According to PBEsol, CdHgSSe (R3m) (-3% biaxial strain in the (0001) plane) (remark: without LO-TO splitting) has an ω_max(Γ) of 268 cm⁻¹.
According to PW91, CuScRbN2 (No. 115) (applied [100]–[001] shear of +1.8%) has an electronic DOS in a window of about ±0.2 eV centered on the Fermi energy of 0.699 states/eV per atom and a maximum local spin moment of 0.002 μB.
At the SCAN level, GaAlSb2 (P3m1) shows an E_f of -0.17 eV/atom.
According to optB88-vdW, Mn2Co3Fe3 (No. 47) (keeping the Fe3Co3Pt2 lattice) has an electronic DOS in a window of about ±0.2 eV centered on the Fermi energy of 1.538 states/eV per atom, a spin polarization P close to the Fermi level of -14.90 % and a maximum local spin moment of 2.824 μB.
According to PBE+D3(BJ), HfTi4Se10 (P-3m1) (-1.5% uniaxial strain along [1-100]) has a volume per atom of 21.0 A^3/atom.
At the PBEsol level, TiHfMg2O6 (No. 87) shows a volume per atom of 11.2 A^3/atom.
At the PBE level, ordered In1.5Ga0.5O3 (No. 146) (uniaxial strain ∥ [0001]: +2.4%) shows an average transverse strain of -0.554 %.
At the GFN1-xTB (tight binding) level, c-silicon (remark: without LO-TO splitting) shows an ω_max(Γ) of 440 cm⁻¹. In the lab, Si (Fd-3m) shows a highest zone-centre phonon of 520 cm⁻¹ (Raman scattering).
At the LAK level, ordered Mg0.25Zn0.75Se (No. 25) shows a hole effective mass (harmonic mean over directions) of 0.384 m₀.
According to PET-OMat-S (machine-learned potential), Cu4Ni (No. 166) (+2.4% strain along the [0001] axis, no transverse cell relaxation) has an elastic strain energy of 5.296 meV atom⁻¹ and a σ (uniaxial, tension positive) of 5.944 GPa.
At the PBE level, zirconium silicon sulfide (No. 129) ((001) biaxial strain, ε = +1.2%) shows a computed Eg of 0.00 eV. As measured, unstrained ZrSiS (tetragonal layered, P4/nmm) has a band gap of 0 eV (metallic, no gap).
According to PET-MAD-S 1.6+D3(BJ) (machine-learned potential), W3MoSe4Te4 (Pmm2) (remark: without LO-TO splitting) has an ω_max(Γ) of 315 cm⁻¹.